Calculated properties

Ni₃Cu [Imm2] | MACE-MPA-0 (machine-learned potential) | V/N: 11 Å³ per atom
V2CoNiSi2 [P-3m1], 2 + 2 superlattice | PET-OMat-S (machine-learned potential) | V/N: 12 Å³ per atom
RbScS₂ [R3m] | DFT (r2SCAN) | V/N: 24 Å³ per atom; vs expt.: RbScS2 (R-3m): volume 23.98 Å³/atom (293 K, diffraction)
B1 TaC | rMS-RPBEl | V/N: 11 Å³ per atom; vs expt.: volume 11.04 Å³/atom (diffraction)
NbS₂ [R3̄m] | rev-vdW-DF2 | V/N: 20 Å³ per atom
LuScH₂Br₄ [P3̄m1], superlattice with 2/2 periodicity | rev-vdW-DF2 | V/N: 20 Å³ per atom
TaVNi₆ [Pmm2], superlattice with 1/1 periodicity | DFT (r2SCAN) | V/N: 11 Å³ per atom
MnCuCo4Sn2 [P4/mmm], 1 + 1 superlattice | HSE03 (remark: doubtful: it relaxed to a cell whose proportions differ from the given one's by over 8%) | V/N: 15 Å³ per atom